Computed values

UAs (Fm-3m) | MACE-MPA-0 (machine-learned potential) | energy of formation: -0.69 eV/atom; vs observed: formation enthalpy -234.3 kJ/mol (298.15 K, National Bureau of Standards selected thermochemical value)
ZrVSb (I4/mmm) | GGA-PBEsol | energy of formation: -0.50 eV/atom
Ba₂MgB₂O₆ (R-3m) | r²SCAN | energy of formation: -2.99 eV/atom
SnGe₅ (P2₁/m) | r²SCAN | energy of formation: 0.04 eV/atom
GaAl₃P₂As₂ (C2) | BEEF-vdW | energy of formation: -0.51 eV/atom
Nb₄Si₃ (I4/mmm) | GGA-PBEsol | energy of formation: -0.45 eV/atom
BaSrBi₂O₆ (Cm) | MS1 | energy of formation: -1.88 eV/atom
La3Sb2Te (P63/mmc) | GGA-PBEsol | energy of formation: -1.38 eV/atom
BaLaS₂Cl (P4/nmm) | PET-MAD-S 1.6 (machine-learned potential) | energy of formation: -2.49 eV/atom
Cd₃Hg₃S₂Se₄ (P3m1) | DFT-LDA (remark: doubtful: it includes the strain energy of another functional's geometry) | energy of formation: -0.39 eV/atom
NbPd₂CoSi₄ (Pm) | r²SCAN | energy of formation: -0.38 eV/atom
MgAl2S4 (R-3m) | DFT-LDA | energy of formation: -1.32 eV/atom